Simulation summary

Compound  Symmetry  Case  Theory  Theoretical smallest direct gap [eV]  expt.
BaScSiF  P4/nmm  -  HISS  1.577  -
theta-Al2O3  -  under 3 GPa pressure  GGA-PBEsol  4.972  Al2O3 (R-3c) at ambient pressure: band gap = 9.0 eV
Ti4Ni4In2BiSb  I-4  ε_biax = -1.5% in the (001) plane, all other strains zero  GW (G0W0@r2SCAN)  0.785  -
ordered Zn0.25Cd0.75Te  R3m  -  HSE  1.569  -
NaBO2  C2/c  in the AgBO2 lattice  rVV10  3.383  -
ordered FeAl1.5Ga0.5  C2  +1% equibiaxial strain in (001)  r²SCAN  0.686  -
HgZn3S2Se2  Pm  +2% axial strain in the [100] direction  DD-PBE0+SOC  1.652  -
Mg2SiO4  Fd-3m  -  optB88-vdW  4.882  Mg2SiO4 (forsterite, Pnma): band gap = 7.8 eV
GaAl2N3  Immm  -1.6% axial strain in the [010] direction  GGA-PBEsol  2.730  GaAl2N3 (alloy, P63mc): band gap = 4.87 eV (film, optical transmittance and reflectance)
CaMg2Te3  Immm  -  N12-SX  2.345  -
Ge4RuP4  P1  -  vdW-DF2  1.230  -
CsBi2F7  Cmmm  at 7.5 GPa  HSE  5.024  -
SrSc2O4  Ama2  -0.5% equibiaxial strain in (010)  HSE  5.030  -
KCuC2  P4/mmm  -  HSE  3.176  -
Bi4O7  P-1  -2% equibiaxial strain in (001)  r²SCAN  1.611  unstrained Bi4O7 (P-1): band gap = 1.89 eV (optical gap quoted from earlier work)
Y2ZnGeN4  I-4  in the Sc2ZnGeN4 lattice  B1WC  3.792  -
KAu2PSe4  I222  under 4.5 GPa pressure  HSE  0.903  -
Mg2GeO4  Imma  under 4 GPa pressure  SCAN0  6.058  Mg2GeO4 (spinel, Fd-3m): optical gap = 5.1 eV (film, spectroscopic ellipsometry)
ordered Sn0.75Ge0.25O2  R-3  -  HISS+SOC  3.843  -
Rb2K3AgO2Te  Pmm2  -  HSE  2.625  -
Sr3Zn3BiAs2H3  R3  under 7.5 GPa pressure  HSE  2.123  -
SnB2O3H2  P31m  -  r2SCAN+rVV10  4.465  -
SiP  R-3m  -  PBEsol0  3.385  SiP (Cmc21): band gap = 1.71 eV
dolomite CaMgC2O6  R-3  +1% axial strain in the [0001] direction  HSE  7.619  -
rutile GeO2  P42/mnm  +1.6% uniaxial strain along [001]  GW (G0W0@r2SCAN)  3.982  unstrained GeO2 (rutile, P42/mnm): band gap = 4.68 eV
CsSnH  Ama2  +0.75% [010]/[100] shear strain  GW (G0W0@r2SCAN)  1.563  -
CaPtSe6  P-1  in the BaPtSe6 lattice  GGA-PBEsol  0.717  -
Mg2Pb2Se3Te  Cm  -  HSE  1.972  -
InAlSe3  C2/m  -  r2SCAN0  2.587  -
ordered Mg0.5Zn0.5O  R3m  +3.6% equibiaxial strain in (10-10)  HSE  2.987  Mg0.5Zn0.5O (alloy, P63mc): band gap = 4.5 eV (film)
LaSe2  Immm  +2.25% biaxial strain in the (010) plane  optB88-vdW  1.038  -
CaMg2Ga2N4  Cm  in the CaMg2Al2N4 lattice  HSEsol  3.080  -